Hf₄N [No. 221], uniaxially strained by -0.75% along [001]
functional: DFT-HSE06
volume: 18.3 Å³/atom

rock-salt scandium monoselenide [No. 225], +1% (001) biaxial strain
functional: DFT-HSE06
volume: 20.4 Å³/atom
experiment: unstrained ScSe (Fm-3m): volume 20.09 Å³/atom (diffraction)

SnLu₄N₂S [No. 187]
functional: HSEsol
volume: 17.3 Å³/atom

Sn₃TiS₃Se₅ [No. 156], uniaxially strained by -0.8% along [11̄00]
functional: optB88-vdW
volume: 24.8 Å³/atom

RhTlRb₂F₆ [No. 225]
functional: MS1
volume: 19.4 Å³/atom

MgZn2O3 [I4/mmm], at 4.5 GPa
functional: BLYP+D3(BJ)
volume: 9.5 Å³/atom

ZrAg₂MgSe₄ [No. 121]
functional: DFT-PBEsol
volume: 26.5 Å³/atom

InGa6P7 [Imm2]
functional: DFT-HSE06
volume: 21.1 Å³/atom

A15 IrMo₃, uniaxially strained by -1% along [111]
functional: HSE12
volume: 15.0 Å³/atom

Ga₂Se₂Te [No. 109], -4.5% (110) biaxial strain
functional: DFT (LDA)
volume: 26.0 Å³/atom
experiment: unstrained Ga2Se2Te (I41md): volume 28.26 Å³/atom (diffraction)

Rh₃Fe₂MnZr₆ [No. 65]
functional: DFT-r2SCAN
volume: 16.9 Å³/atom

beta-yttrium trialuminide
functional: vdW-DF-cx
volume: 19.2 Å³/atom

ZnBa₂O₃ [No. 71]
functional: rigid-ion Morse (force field)
remark: doubtful: it relaxed to a cell whose proportions differ from the given one's by over 8%
volume: 17.5 Å³/atom
experiment: ZnBa2O3 (C2/c): volume 17.36 Å³/atom (diffraction)

ordered K₀.₂₅Rb₀.₇₅SrBi [No. 107]
functional: Hartree-Fock+SOC
volume: 53.3 Å³/atom

Fe8Co2InSn [I4/mmm]
functional: DFT-PBEsol
volume: 12.3 Å³/atom

GaInNAs [Pmn21], -2% biaxial strain in the (001) plane
functional: MS1
volume: 18.6 Å³/atom